Computed values

## CuAcTeO6 (P312)
AM05 results
cell volume per atom: 13.9 Å3/atom

## TaAs (Immm)
PBEsol results
cell volume per atom: 17.1 Å3/atom

## RhRb3H6 (Fm-3m), -0.8% axial strain in the [110] direction
WC results
cell volume per atom: 16.0 Å3/atom

## Co3Ge2 (R-3m)
r²SCAN results
cell volume per atom: 13.0 Å3/atom

## Hg2Zn3SSe4 (R3m), +3.6% biaxial strain in the (11-20) plane
HSE06 results
cell volume per atom: 26.0 Å3/atom

## CuIr2Sc3 (Cmmm)
MACE-MPA-0 (machine-learned potential) results
cell volume per atom: 16.9 Å3/atom

## ordered PtIn0.5Ga0.5 (P4/mmm)
r²SCAN+SOC results
cell volume per atom: 16.2 Å3/atom

## HgZn3SSeTe2 (Cm)
PBEsol results
cell volume per atom: 25.6 Å3/atom

## SnZnZrAg (Pmmm)
SOGGA results
cell volume per atom: 18.4 Å3/atom

## LiO (P42/mnm)
PET-MAD-S 1.6+D3(BJ) (machine-learned potential) results
cell volume per atom: 9.4 Å3/atom
expt.: LiO (P63/mmc): volume = 8.37 Å³/atom (diffraction)

## LaCo2Ga (R-3m)
MACE-MPA-0 (machine-learned potential) results
remark: doubtful: it relaxed to a cell whose proportions differ from the given one's by over 8%
cell volume per atom: 18.6 Å3/atom

## K3SeO4H (P-43m)
r²SCAN+D4 results
cell volume per atom: 19.1 Å3/atom

## TeO3 (Pnna)
WC results
cell volume per atom: 13.0 Å3/atom
expt.: TeO3 (R-3c): volume = 11.27 Å³/atom (diffraction)

## RuV3 (Immm)
optB88-vdW results
cell volume per atom: 13.4 Å3/atom

## In3Sn (Pmmn)
MS-B86bl results
cell volume per atom: 26.7 Å3/atom

## Si3Ge2Sn (Imm2)
LDA results
cell volume per atom: 22.3 Å3/atom

## AuSrO2 (R-3m)
HSE03 results
remark: doubtful: the cell isn't fully relaxed
cell volume per atom: 20.1 Å3/atom

## CuSrO2 (Cmcm), at 5 GPa
r²SCAN results
cell volume per atom: 13.6 Å3/atom

## PtSnO4 (I4_1md)
PBEsol results
cell volume per atom: 11.5 Å3/atom

## Hg4SSeTe2 (I-42m), -2.4% axial strain in the [110] direction
PET-OMat-S+D3(BJ) (machine-learned potential) results
cell volume per atom: 31.1 Å3/atom

## ordered SrSe0.5Te0.5 (R-3m)
PBEsol results
cell volume per atom: 32.8 Å3/atom

## TaHfSi (P4/nmm)
r²SCAN+SOC results
cell volume per atom: 17.7 Å3/atom

## In3Rh2 (P-3m1), -2.4% axial strain in the [0001] direction
PET-OMat-S (machine-learned potential) results
cell volume per atom: 19.5 Å3/atom

## Sn3HgPb2Se6 (C2/m)
r²SCAN results
cell volume per atom: 28.2 Å3/atom

## In2Al2PBi3 (R3m)
PBEsol results
cell volume per atom: 31.5 Å3/atom

## wolframite-type MoMgO4
rVV10 results
cell volume per atom: 11.2 Å3/atom
expt.: MoMgO4 (C2/m): volume = 13.23 Å³/atom (293 K, diffraction)

## CaBaP2As2 (P-1)
PBEsol results
cell volume per atom: 23.8 Å3/atom

## Mg4LaGe3 (P4/mmm)
PET-OMAD-S (machine-learned potential) results
cell volume per atom: 21.7 Å3/atom

## NbO (Pm-3m), (110)-plane biaxial strain: +2%
HSE06 results
cell volume per atom: 12.7 Å3/atom
expt.: unstrained NbO (Pm-3m): volume = 12.44 Å³/atom (diffraction)

## PtCa2SrBa (P4/mmm)
r²SCAN-L results
cell volume per atom: 40.3 Å3/atom

## AlAgS2 (R-3m), (0001)-plane biaxial strain: +1%
WC results
cell volume per atom: 19.9 Å3/atom
expt.: unstrained AlAgS2 (P3m1): volume = 18.14 Å³/atom (diffraction)

## AlSc2F9 (P-3m1)
PBEsol results
cell volume per atom: 14.6 Å3/atom